Calculated properties

| compound | symmetry | case | functional | remark | result | expt. |
|---|---|---|---|---|---|---|
| Cu3C | P6322 | - | PBEsol | without LO-TO splitting | highest-frequency Γ mode without LO–TO splitting 636 1/cm | - |
| Cd2Sn2S3Te | Amm2 | - | vdW-DF3-opt2 | - | mean atomic volume 24.3 A^3/atom | - |
| NaLa2TaS6 (sodium lanthanum tantalum sulfide) | P2_1/c | - | PBEsol | - | mean atomic volume 22.2 A^3/atom | - |
| wurtzite zinc sulfide | - | -2.4% uniaxial strain parallel to [11-20] | mTASK | - | calculated band gap 4.13 eV | unstrained ZnS (2H, P63mc): band gap = 3.91 eV (2 K, gap at Gamma) |
| W5TiAl2 | P-4m2 | - | PET-OMAD-S (machine-learned potential) | - | Hill-averaged shear modulus G_H 108.6 GPa; VRH-averaged elastic modulus E 279.9 GPa; elastic stiffness coefficient c11 426.5 GPa; elastic stiffness coefficient c12 123.3 GPa; elastic stiffness coefficient c13 121.9 GPa; elastic stiffness coefficient c33 398.5 GPa | - |
| TaNi2B4 | Immm | - | PET-OMat-S (machine-learned potential) | - | Hill-averaged shear modulus G_H 140.4 GPa; VRH-averaged elastic modulus E 358.1 GPa; Poisson's ratio (Voigt–Reuss–Hill average) 0.276; longitudinal wave velocity of the polycrystalline aggregate 6.981 km/s; transverse wave speed c_T in a polycrystalline solid 3.885 km/s; Debye temperature Θ_D from the average sound velocity 625.9 K | - |
| InGa4P3Sb2 | R3m | under biaxial strain of +3% in the (0001) plane | r²SCAN50 | - | total energy per atom referenced to zero strain 22.57 meV per atom; mean in-plane stress (negative in compression) 4.761 GPa | - |
| Al3BN2As2 | Cm | - | PBEsol | without LO-TO splitting | highest-frequency Γ mode without LO–TO splitting 794 1/cm | - |
| LaSF | P63/mmc | - | PET-MAD-S 1.6 (machine-learned potential) | - | directionally averaged lattice thermal conductivity κ_L at 300 K 3.491 W/mK; basal-plane (⊥ c) lattice thermal conductivity at T = 300 K 3.852 W/mK; lattice thermal conductivity in the c direction at 300 K 2.769 W/mK; Tr(κ_L)/3 at 300 K with zero isotopic mass variance 3.494 W/mK | - |
| Ga2BNP2 | Cm | - | PBEsol | - | Hill-averaged shear modulus G_H 86.18 GPa; VRH-averaged elastic modulus E 212.1 GPa; Poisson's ratio (Voigt–Reuss–Hill average) 0.231; Vickers hardness predicted by an empirical model 13.01 GPa; longitudinal wave velocity of the polycrystalline aggregate 7.426 km/s | - |
| InSnP (indium tin phosphide) | F-43m | - | PBEsol | - | calculated band gap 0.00 eV | - |
| barium aluminum niobate | P4/mmm | - | r²SCAN | doubtful | directionally averaged hole effective mass (harmonic mean) 1.537 m₀ | - |
| TaW3N4 (tantalum tungsten nitride) | Cmm2 | - | SevenNet-l3i5 (machine-learned potential) | - | Hill-averaged shear modulus G_H 99.86 GPa; VRH-averaged elastic modulus E 276.0 GPa; Poisson's ratio (Voigt–Reuss–Hill average) 0.382; longitudinal wave velocity of the polycrystalline aggregate 5.779 km/s; transverse wave speed c_T in a polycrystalline solid 2.526 km/s; Debye temperature Θ_D from the average sound velocity 388.3 K | - |
| Hf2Zr2O (hafnium zirconium oxide) | P4/mmm | - | MACE-MPA-0 (machine-learned potential) | without LO-TO splitting | highest-frequency Γ mode without LO–TO splitting 397 1/cm | - |
| IrNiSn4 intermetallic | R-3m | - | PBEsol | - | density of states within about 0.2 eV of the Fermi energy 0.397 states/eV per atom; Hill-averaged shear modulus G_H 36.84 GPa; VRH-averaged elastic modulus E 99.33 GPa; elastic stiffness coefficient c11 153.3 GPa; elastic stiffness coefficient c12 88.49 GPa; elastic stiffness coefficient c13 85.01 GPa | - |
| vanadium tetrafluoride | P2_1/c | - | vdW-DF2 | - | mean atomic volume 13.1 A^3/atom | volume = 12.83 Å³/atom (diffraction) |
| TiNiGa intermetallic | P-62m | - | r²SCAN | - | density of states within about 0.2 eV of the Fermi energy 0.550 states/eV per atom | - |
| LaAu4Ag2 intermetallic | I4/mmm | - | PET-MAD-S 1.6 (machine-learned potential) | - | Hill-averaged shear modulus G_H 28.07 GPa; VRH-averaged elastic modulus E 76.61 GPa; elastic stiffness coefficient c11 130.8 GPa; elastic stiffness coefficient c12 82.88 GPa; elastic stiffness coefficient c13 64.97 GPa; elastic stiffness coefficient c33 163.7 GPa | - |
| Hg3Te2Cl2 | I2_13 | - | vdW-DF-cx | - | ΔE_f -0.57 eV/atom | - |
| Rh2PdAuNi4Ge4 | I4mm | under biaxial strain of +0.8% in the (001) plane | PBEsol | - | calculated band gap 0.00 eV | - |
| InSi2HS | P3m1 | - | rev-vdW-DF2 | - | electron effective mass m* 0.25 m₀ | - |
| TiGaB | P-6m2 | +1% biaxial strain in the (0001) plane | r²SCAN | without LO-TO splitting | highest-frequency Γ mode without LO–TO splitting 609 1/cm | - |
| fergusonite lutetium niobate | C2/c | under biaxial strain of -1% in the (001) plane | PET-MAD-S 1.6 (machine-learned potential) | without LO-TO splitting | highest-frequency Γ mode without LO–TO splitting 792 1/cm | - |
| Cs2BaCaZnSe4 | Cm | - | LDA | doubtful: it includes the strain energy of another functional's geometry | alloy formation enthalpy from the C2/m parent compounds Cs2BaZn2Se4 and Cs2BaCa2Se4 8.978 meV per atom | - |